Formula	Space group	System	Method	Remark	Result	expt.
LiInO2	P4/nmm	-1.5% biaxial strain in the (001) plane	PBE+D3(BJ)	doubtful	mean electronic relative permittivity 4.617	-
ZnMg2O3	P-3m1	biaxial ε_∥ = +2.4%, (0001) plane	PBE+D3(BJ)	-	mean electronic relative permittivity 3.734; long-wavelength refractive index (mean over directions) 1.932; birefringence (extraordinary less ordinary index) -0.039	-
tetragonal lead titanate	-	biaxial ε_∥ = +0.5%, (001) plane	DFT (PBEsol)	-	mean electronic relative permittivity 6.260; long-wavelength refractive index (mean over directions) 2.502; birefringence (extraordinary less ordinary index) -0.068	unstrained PbTiO3 (P4mm): electronic permittivity 6.25; unstrained PbTiO3 (tetragonal, P4mm): refractive index 2.75 (at 589 nm)
cesium chloride	F-43m	-	DFT (PBEsol)	-	mean electronic relative permittivity 2.029; long-wavelength refractive index (mean over directions) 1.424; birefringence (extraordinary less ordinary index) 0.000	CsCl (Pm-3m): electronic permittivity 2.63 (290 K); CsCl (cubic, Pm-3m): refractive index 1.64 (single crystal, at 589 nm, 298 K)
SnTiS4	I-4m2	-	DFT (PBE)	doubtful	mean electronic relative permittivity 14.83; long-wavelength refractive index (mean over directions) 3.851	-
calcium bromide chloride	P2/m	-	DFT (PBEsol)	-	mean electronic relative permittivity 3.065; long-wavelength refractive index (mean over directions) 1.751	-
cubic strontium fluoride	Fm-3m	-	PW91	-	mean electronic relative permittivity 2.215; long-wavelength refractive index (mean over directions) 1.488; birefringence (extraordinary less ordinary index) 0.000	electronic permittivity 2.07 (fluorite, 80 K), refractive index 1.459 (at 300 nm)
Ca2SrF6	P-3m1	biaxial ε_∥ = -3.6%, (0001) plane	r2SCAN meta-GGA	-	mean electronic relative permittivity 2.218	-
GeSiC2	P3m1	-	DFT (PBE)	-	mean electronic relative permittivity 7.412; long-wavelength refractive index (mean over directions) 2.723; birefringence (extraordinary less ordinary index) 0.082	-
orthorhombic magnesium silicon nitride	-	-	r2SCAN+D3(BJ)-ATM	-	mean electronic relative permittivity 4.087	-
NaCl-type barium sulfide	-	-	DFT (PBEsol)	-	mean electronic relative permittivity 5.003	electronic permittivity 4.5 (rock-salt)
PtZrS4	P2/m	uniaxial strain ε = +2% along [001]	PBE+D3(BJ)	doubtful	mean electronic relative permittivity 13.79; long-wavelength refractive index (mean over directions) 3.713	-
Mg2AsI	R3m	-	PBE+D3(BJ)	doubtful	mean electronic relative permittivity 6.228; long-wavelength refractive index (mean over directions) 2.496	-
Ga2GeSiO7	Cm	-	r2SCAN+D3(BJ)-ATM	-	mean electronic relative permittivity 3.321; long-wavelength refractive index (mean over directions) 1.822	-
InScY2N4	I-4m2	biaxial ε_∥ = +4.5%, (001) plane	DFT (PBE)	doubtful	mean electronic relative permittivity 9.909	-
OsPAs	Pmn21	-	DFT (PBE)	doubtful	mean electronic relative permittivity 19.56; long-wavelength refractive index (mean over directions) 4.422	-
Ba2ZrSnO6	Fm-3m	-	DFT (PBEsol)	-	mean electronic relative permittivity 4.681; long-wavelength refractive index (mean over directions) 2.164; birefringence (extraordinary less ordinary index) 0.000	-
Zn2CdMgO4	Pm	-	DFT (PBE)	doubtful	mean electronic relative permittivity 4.118; long-wavelength refractive index (mean over directions) 2.029	-
HfLi2N2	P-3m1	-	DFT-LDA	-	mean electronic relative permittivity 7.143; long-wavelength refractive index (mean over directions) 2.673; birefringence (extraordinary less ordinary index) -0.553	-
PbSb2O6-type strontium metaantimonate	P-31m	-	DFT (PBEsol)	-	mean electronic relative permittivity 3.560; long-wavelength refractive index (mean over directions) 1.887; birefringence (extraordinary less ordinary index) -0.209	-
zinc telluride	-	biaxial ε_∥ = +1.5%, (110) plane	DFT (PBE)	doubtful	mean electronic relative permittivity 9.283	unstrained ZnTe (zincblende, F-43m): electronic permittivity 7.3
Li2NaH3	P-3m1	uniaxial strain ε = +2% along [11-20]	PBE+D4	-	mean electronic relative permittivity 3.703	-
aluminum nitride	F-43m	-	PBE+D3(BJ)	-	mean electronic relative permittivity 4.582; long-wavelength refractive index (mean over directions) 2.140; birefringence (extraordinary less ordinary index) 0.000	electronic permittivity 4.2 (zinc blende); AlN (wurtzite, P63mc): refractive index 2.15 (300 K, infrared)
InSc2YN4	I-4m2	-	DFT (PBEsol)	doubtful	mean electronic relative permittivity 10.60; long-wavelength refractive index (mean over directions) 3.255	-
Al5NP3As	Imm2	-	DFT (PBEsol)	doubtful	mean electronic relative permittivity 8.857; long-wavelength refractive index (mean over directions) 2.976	-
YCu2GaO4	P-3m1	-	DFT (PBEsol)	doubtful	mean electronic relative permittivity 5.702; long-wavelength refractive index (mean over directions) 2.388	-
titanium dioxide	P3121	-	DFT-LDA	-	mean electronic relative permittivity 3.694; long-wavelength refractive index (mean over directions) 1.922; birefringence (extraordinary less ordinary index) 0.038	TiO2 (phase not stated): refractive index 2.71; TiO2 (rutile, P42/mnm): electronic permittivity 7.33 (low temperature), size of the birefringence 0.287 (visible)
Ba2OTe	P3m1	at 4.5 GPa	DFT (PBE)	doubtful	mean electronic relative permittivity 5.544	-
SrCl2	P42/mnm	-	r2SCAN meta-GGA	-	mean electronic relative permittivity 2.464; long-wavelength refractive index (mean over directions) 1.570; birefringence (extraordinary less ordinary index) 0.029	SrCl2 (Fm-3m): electronic permittivity 2.86 (single crystal, 300 K, from classical oscillator fit to measured reflectivity, far-infrared reflectivity), refractive index 1.65 (at 589 nm)
rutile germanium dioxide	P42/mnm	-	DFT (PBE)	-	mean electronic relative permittivity 4.360; long-wavelength refractive index (mean over directions) 2.088	electronic permittivity 4.4 (along c), refractive index 2.05 (tetragonal, rutile)
SnSSe	P63mc	-	PBE+D3(BJ)	doubtful	mean electronic relative permittivity 10.32	-
wurtzite CdS	P63mc	+1% uniaxial strain along [11-20]	DFT (PBEsol)	doubtful	mean electronic relative permittivity 6.290; long-wavelength refractive index (mean over directions) 2.508	unstrained CdS (P63mc): electronic permittivity 5.23; unstrained CdS (greenockite, P63mc): refractive index 2.506 (at 589 nm)